| compound | symmetry | experiment | functional | lowest Γ-point phonon frequency excluding acoustic modes (imaginary reported as negative) [1/cm] | direction-averaged optical dielectric constant |
|---|---|---|---|---|---|
| 2H-tin(IV) sulfide | #164 | electronic permittivity = 7.6 (in the basal plane) | PBE+D3(BJ) | 199.6 | 8.060 |